Computed values

When Br5 Ca4 P1 (C2/m) is calculated with PBEsol, the volume is 29.7 Å³ per atom.
When the (110) surface of AgInHfS3 (Cmcm) (3.5 Å film) is calculated with HSE06, the ionization energy is 4.95 eV.
When the (010) surface plane of Ba1 F8 Mo2 (Immm) (4.2 Å film) is calculated with HSEsol (remark: not the ground state), the magnetic moment is 0.55 μB per atom.
When the (11$\bar{2}$0) surface plane of Ba1 Cu2 Se2 (P$\bar{3}$m1) (10.4 Å film) is calculated with HISS+SOC, the theoretical band gap is 2.18 eV. In the lab, Ba1 Cu2 Se2 (Pnma) shows an optical gap of 1.8 eV (roughly, at room temperature, by optical transmission and diffuse reflectance, on a polycrystal).